Ti3C2Si (P63/mmc), -1.5% (0001) biaxial strain
functional: CHGNet 0.3.0 (machine-learned potential)
volume per atom: 12 Å^3/atom
experiment: unstrained Ti3C2Si (P63/mmc): volume 11.96 Å³/atom (diffraction)

Ba2HgCuO4 (P4/mmm)
functional: PET-OMat-S (machine-learned potential)
volume per atom: 19 Å^3/atom